Computed values

Compound; Symmetry; Case; Theory; Remark; Result; measured
tetragonal magnesium zinc oxide (MgZnO2); I-42d; -; r2SCAN+rVV10; -; "density ρ 4.31 g cm⁻³; energy relative to the most stable decomposition products 80 meV atom⁻¹; energy of cohesion 4.56 eV per atom"; -
Hf3N2; P-3m1; -; r2SCAN meta-GGA; -; average volume per atom 14 A^3/atom; -
orthorhombic Ni6SiB2; Immm; -; r2SCAN meta-GGA; -; heat of formation -0.4 eV per atom; -
orthorhombic UCu5Al7 intermetallic; Imm2; -; r2SCAN meta-GGA; -; "spin polarization P of the electric current (P < 0 for minority spin) 0.00 %; minimum plasma frequency over all directions 2.88 eV; ω_p (maximum over directions) 3.82 eV; resistivity scaling figure of merit ρ_0 × λ 21.4 10⁻¹⁶ Ω m²; ρ_0λ along the optimal transport axis 16.4 10⁻¹⁶ Ω m²; ρ × λ (worst-case axis) 27.9 10⁻¹⁶ Ω m²"; -
Gadox (Gd2O2S); -; -; r2SCAN meta-GGA; -; average volume per atom 17 A^3/atom; volume 17.12 Å³/atom (diffraction)
orthorhombic Co2AsO5H; Pnnm; -; r2SCAN+U; -; average volume per atom 12 A^3/atom; volume 11.88 Å³/atom (293 K, diffraction)
orthorhombic cadmium zinc selenide (Cd2ZnSe3); Imm2; neutral vacant Zn site, Zn-rich; r2SCAN+rVV10; -; formation energy 3.7 eV; -
tetragonal cesium uranium oxide (Cs2UO4); I4/mmm; (001) slab; r2SCAN meta-GGA; -; surface energy σ 0.1 J/m²; -
LaI; P63/mmc; -; r2SCAN meta-GGA; -; magnetic moment per atom 0.0 μ_B/atom; -
double perovskite RuLa2LiO6; -; -; r2SCAN meta-GGA; -; "maximum local magnetic moment 1.55 μB; spontaneous magnetization 0.00 T; E(lowest non-FM order) − E(FM) -18 meV per magnetic atom"; ordered moment 2.2 μB (powder, for Ru, neutron diffraction)
trigonal lithium scandium telluride (LiScTe2); P-3m1; -; r2SCAN meta-GGA; -; heat of formation -1.4 eV per atom; -
monoclinic RuAg24P23S24; Cm; -; r2SCAN meta-GGA; the magnetic order is undecided; "maximum local magnetic moment 0.38 μB; spontaneous magnetization 0.01 T; E(lowest non-FM order) − E(FM) 0.0 meV per magnetic atom"; -
orthorhombic barium silver telluride (BaAg2Te2); Pnma; -; the study of doping limits (r2SCAN, against HSE06's band edges); -; "upper limit of the Fermi level under n-type doping, measured down from the CBM 0.779 eV; p-type Fermi-level pinning energy above the valence-band maximum -0.33 eV"; -
orthorhombic La3Ni intermetallic; Pnma; -; r2SCAN meta-GGA; -; bulk modulus 24 GPa; -
tetragonal silver zinc indium telluride (AgZn2InTe4); I-42m; -; r2SCAN meta-GGA; -; "G-modulus 19 GPa; E 49 GPa"; -
tetragonal In2AgAsSe2; I-4m2; -; HSE06 hybrid DFT; -; "calculated direct band gap 0.54 eV; calculated band gap with SOC 0.45 eV"; -
hexagonal YNiIn intermetallic; P-62m; -; r2SCAN meta-GGA; -; magnetic moment per atom 0.0 μ_B/atom; -
hexagonal zirconium copper silicide (Zr3Cu4Si2); P-62m; -; r2SCAN meta-GGA; -; "elongation of the crystal's equilibrium form 1.08; flatness of the Wulff polyhedron 1; percentage of total facet area from the dominant form in the equilibrium morphology 47 %; average surface energy of the equilibrium crystal shape 2.02 J/m²; E_f of a 5 nm nanoparticle -0.320 eV per atom; equilibrium crystal shape (ECS) sphericity Ψ 0.96"; -
Tb2Zr2O7; Fd-3m; -; HSE06 hybrid DFT; 4f moments left out; magnetic moment per atom 0.0 μ_B/atom; -
orthorhombic PtCuAsS2; Cmc21; (130) slab; r2SCAN meta-GGA; -; vacuum work function 5.3 eV; -
A15 IrTi3; Pm-3n; -; r2SCAN+rVV10; -; heat of formation -0.6 eV per atom; -
orthorhombic silver magnesium aluminum sulfide (AgMg2AlS4); Pmn21; -; G₀W₀@r2SCAN; -; calculated G₀W₀ quasiparticle band gap 4.32 eV; -
orthorhombic yttrium cobalt oxide (Y3CoO6); Cmc21; -; r2SCAN+rVV10, without spin-orbit coupling, averaged at 300 K, over all directions; -; direction-averaged hole mass 31.23 m0; -
monoclinic lithium niobium oxide (LiNb3O8); P21/c; -; G₀W₀@r2SCAN (with r2SCAN's spin-orbit coupling added); -; "calculated min. direct gap (G0W0, incl. SOC) 4.86 eV; calculated energy of the minimum direct gap above E_g in G₀W₀ with SO coupling 0.04 eV"; -